In2Al3P5 (I-4m2, #119); DFT (PBEsol); calculated band gap 1.47 eV
GeSiO4 (P2221); HSE12; calculated smallest direct gap 7.184 eV
WMo (Cmmm, #65), using the TaMo cell parameters; DFT (r2SCAN); mean distance to the nearest neighbour 2.747 Å; mean distance from the W site to its 8 nearest neighbours 2.792 Å
MnCr3Al2B4 (Cm); DFT (PBEsol); energy of formation -0.52 eV/atom
Sn6SiC (P3m1, #156); hybrid DFT (HSE06); energy of formation 0.54 eV/atom
ScTi2Nb3Mo3Ga3 (Cmm2); DFT (LDA); density of states within about 0.4 eV of the Fermi level 0.593 states/eV per atom
Tl2HSeBr (P21/m, #11), +2.4% (001) biaxial strain, out-of-plane dimension fixed; DFT (PBEsol); lowest optical phonon at the zone centre (negative if imaginary) 17.26 cm⁻¹; mean electronic relative permittivity 7.200; long-wavelength refractive index (mean over directions) 2.683
Ti2Cu (I4/mmm, #139); PBEsol+DMFT; largest lasting moment of a d shell in the paramagnet 0.096 μB; largest instantaneous moment of a d shell 1.671 μB; mass enhancement of the quasiparticles 1.126
TiNiGe (Pnma, #62); DFT (r2SCAN); volume 13.7 Å³/atom
HfZrAu2 (Pmmm, #47); DFT (PBEsol); energy of formation -0.50 eV/atom
BaMgPt2Zn (I-4m2, #119); hybrid DFT (HSE06); elastic constant C33 114.8 GPa; elastic constant C44 33.28 GPa; Poisson's ratio (Hill average) 0.331; longitudinal speed of sound in a polycrystal 3.459 km/s; transverse speed of sound in a polycrystal 1.737 km/s; elastic Debye temperature 207.3 K
CaPdSiN (P4/nmm, #129); HISS+SOC; calculated band gap 0.00 eV
Sr4PBiO (I4mm, #107); hybrid DFT (HSE06); calculated band gap 1.71 eV
Li2MgCdBiSb (Pmm2, #25), shear strain of +5.4% between the [001] and [100] directions; r2SCANh; calculated band gap 1.10 eV
Mg2ZnO3 (I4/mmm, #139), uniaxial strain ∥ [001]: +0.8%; HSEsol; calculated band gap 4.11 eV
KTaO3 (Pm-3m), +3.6% shear strain between [110] and [001]; hybrid DFT (HSE06); calculated smallest direct gap 4.026 eV; vs experimental value: unstrained KTaO3 (Pm-3m): smallest direct gap 4.35 eV (single crystal, spectroscopic ellipsometry)